Formula, Space group, Case, Method, Remark, Result, lab value
LuO3Y, R3c, "neutral Y_Lu center, pure-element reservoirs, 30-atom supercell", PET-OMat-S (machine-learned potential), -, E_form 0.31 eV, -
Br2S2Zr, -, "Sb_S center (site 1 of 2) in a sheet, x_Sb = 25%", PBEsol, doubtful, IP 5.36 eV, -
Br6Cs2MnSr(10-10) surface, P-3m1, slab thickness = 6.7 Å, HSE06, -, mean nearest-neighbor separation 2.948 Å; slab thickness between the outermost nuclei 4.385 Å; minimum interatomic distance 2.702 Å, -
cadmium carbodiimide (CdCN2), R-3m, "Zr_Cd center, 1 out of 8", HSE06, doubtful: it includes the strain energy of another functional's geometry, substitutional energy -0.83 eV, -
GaMg2N4Sb, Pmc21, -, sX-LDA, -, calculated band gap 1.70 eV, -
CdCl6CsTl(11-20) surface, P312, slab thickness = 6.8 Å, HISS, -, IP 8.89 eV, -
LaNiSb(11-20) surface, P63/mmc, slab thickness = 8.7 Å, r2SCAN+rVV10, -, E_vac − E_CBM 3.66 eV, -
LiNbO2, P63/mmc, -, r2SCAN, -, volume 9.5 Å3/atom, volume = 9.66 Å³/atom (diffraction)